Lattice constant c, by material and method

### LiNbO3-type MgTiO3 (R3c)
| source | value | notes |
|---|---|---|
| r²SCAN | 13.73 Å | calculated |
| GGA-PBE | 13.89 Å | calculated |
| GGA-PBEsol | 13.7 Å | calculated |
| experiment | 13.716 Å | LiNbO3-type, quenched from 21 GPa and 1600 °C, measured at ambient pressure, powder X-ray diffraction |

### Li2CrO4 (R-3)
| source | value | notes |
|---|---|---|
| HSE | 9.334 Å | calculated |
| experiment | 9.405 Å | phenacite structure, X-ray diffraction |

### MnPt5P (P4/mmm)
| source | value | notes |
|---|---|---|
| GGA-PBEsol | 6.847 Å | calculated |
| r²SCAN | 6.935 Å | calculated |
| experiment | 6.932 Å | single crystal, 300 K, single-crystal XRD |
| experiment | 6.921 Å | layered tetragonal, 296 K, single crystal X-ray diffraction |

### CeNi2Ge2 (I4/mmm)
| source | value | notes |
|---|---|---|
| GGA-PBEsol | 9.649 Å | calculated |
| experiment | 9.851 Å | X-ray diffraction |
| experiment | 9.854 Å | ThCr2Si2 type |
| experiment | 9.84 Å | CeGa2Al2 (BaAl4) type, X-ray diffraction |

### AgCuSe (P4/nmm)
| source | value | notes |
|---|---|---|
| GGA-PBEsol | 6.112 Å | calculated |
| experiment | 6.29 Å | eucairite |

### GdRhIn5 (P4/mmm)
| source | value | notes |
|---|---|---|
| GGA-PBEsol | 7.408 Å | calculated |
| experiment | 7.43 Å | tetragonal, single crystal, 20 K, synchrotron x-ray diffraction |
| experiment | 7.448 Å | tetragonal, single crystal, 300 K, synchrotron x-ray diffraction |

### Cs2Cu3ZrF12 (R-3m)
| source | value | notes |
|---|---|---|
| GGA-PBE | 21.21 Å | calculated |
| experiment | 20.447 Å | 292 K, diffraction |
| experiment | 20.46 Å | 295 K |

### zircon-type YAsO4 (I41/amd)
| source | value | notes |
|---|---|---|
| r²SCAN | 6.316 Å | calculated |
| GGA-PBE | 6.36 Å | calculated |
| PBE0 | 6.286 Å | calculated |
| experiment | 6.272 Å | chernovite, single crystal |

### CdAs2O6 (P-31m)
| source | value | notes |
|---|---|---|
| GGA-PBEsol | 4.889 Å | calculated |
| r²SCAN | 4.913 Å | calculated |
| GGA-PBE | 4.985 Å | calculated |
| experiment | 4.866 Å | 293 K, diffraction |
| experiment | 4.87 Å | PbSb2O6 type |

### Pd5HgSe (P4/mmm)
| source | value | notes |
|---|---|---|
| r²SCAN | 7.12 Å | calculated |
| experiment | 7.039 Å | powder XRD |

### rhombohedral NdAlO3
| source | value | notes |
|---|---|---|
| LDA | 12.74 Å | calculated |
| r²SCAN | 12.91 Å | calculated |
| GGA-PBEsol | 12.85 Å | calculated |
| experiment | 12.916 Å | powder XRD |

### Re2N (P63/mmc)
| source | value | notes |
|---|---|---|
| GGA-PBEsol | 9.802 Å | calculated |
| r²SCAN | 9.816 Å | calculated |
| GGA-PBE | 9.858 Å | calculated |
| experiment | 9.88 Å | synchrotron powder X-ray diffraction |
| experiment | 9.796 Å | - |

### Li2ZrTeO6 (R3)
| source | value | notes |
|---|---|---|
| GGA-PBE | 14.02 Å | calculated |
| r²SCAN | 13.89 Å | calculated |
| GGA-PBEsol | 13.88 Å | calculated |
| experiment | 13.847 Å | diffraction |
| experiment | 13.851 Å | diffraction |

### colquiriite-type LiCaVF6
| source | value | notes |
|---|---|---|
| PBE+U | 9.906 Å | calculated |
| GGA-PBE | 9.93 Å | calculated |
| experiment | 9.78 Å | LiCaAlF6 type |

### LaIr5 (P6/mmm)
| source | value | notes |
|---|---|---|
| GGA-PBE | 4.334 Å | calculated |
| GGA-PBEsol | 4.292 Å | calculated |
| r²SCAN | 4.305 Å | calculated |
| experiment | 4.203 Å | diffraction |
| experiment | 4.213 Å | diffraction |

### C14 SmOs2
| source | value | notes |
|---|---|---|
| GGA-PBEsol | 8.788 Å | calculated |
| experiment | 8.879 Å | C14 |